Calculated properties

When Cs2AgCoBr6 (space group I4/mmm, no. 139) is calculated with r²SCAN+rVV10, the average volume per atom is 29.8 A^3/atom.
When SrCuN (space group Pmmm, no. 47) is calculated with r2SCAN, the average volume per atom is 17.4 A^3/atom. Experiment gives SrCuN (Pnma) a volume of 17.92 Å³/atom (diffraction).
When MgTe (space group F-43m, no. 216) is calculated with HSE06, the average volume per atom is 33.8 A^3/atom. As measured, MgTe (P63mc) has a volume of 33.00 Å³/atom (diffraction).
We ran r²SCAN+rVV10 on Th3Pt3Sb4 (space group P3m1, no. 156) and found that its average volume per atom is 28.2 A^3/atom.
When double perovskite Cs2BiInBr6 (space group Fm-3m, no. 225) is calculated with vdW-DF-cx, the average volume per atom is 40.1 A^3/atom.
We ran r2SCAN on ZrTaN (space group P4/nmm, no. 129) and found that its average volume per atom is 14.5 A^3/atom.
When CsLaZnTe3 (space group Cmcm, no. 63) is calculated with r2SCAN, the average volume per atom is 39.8 A^3/atom. Experimentally, it has a volume of 37.97 Å³/atom (153 K, diffraction).
We ran r2SCAN on CaPbTeO6 (space group P312, no. 149) and found that its average volume per atom is 14.0 A^3/atom.